Calculated properties

We ran r2SCAN+U on HfMoO4 (space group P-1) (remark: the magnetic order is undecided) and found that its largest atom-resolved magnetic moment is 1.32 Bohr magnetons, its magnetization is 0.36 T and its E(lowest non-FM order) − E(FM) is 0.0 meV per magnetic atom.
When tetragonal Zr4Mn (space group I4/m) is calculated with r2SCAN, the largest atom-resolved magnetic moment is 3.20 Bohr magnetons, the magnetization is 0.00 T, the spin polarization ratio at the Fermi energy (absolute value) is 0.00 % and the E(lowest non-FM order) − E(FM) is -32 meV per magnetic atom.
We ran r2SCAN+U+rVV10 on orthorhombic iron dibromide (FeBr2) (space group Pbcn) and found that its largest atom-resolved magnetic moment is 3.62 Bohr magnetons, its magnetization is 0.00 T and its E(lowest non-FM order) − E(FM) is -31 meV per magnetic atom. In the lab, FeBr2 (CdI2-type, P-3m1) shows an ordered moment of 4.4 μB (for Fe). In the lab, FeBr2 (P-3m1) shows a saturation moment per atom of 1.416 μB (in a saturating field, 4.2 K, magnetization above the metamagnetic transition at 3.15 T).
When monoclinic K4FeTe3 (space group Cc) is calculated with r2SCAN, the largest atom-resolved magnetic moment is 3.32 Bohr magnetons, the magnetization is 0.00 T and the E(lowest non-FM order) − E(FM) is -7 meV per magnetic atom.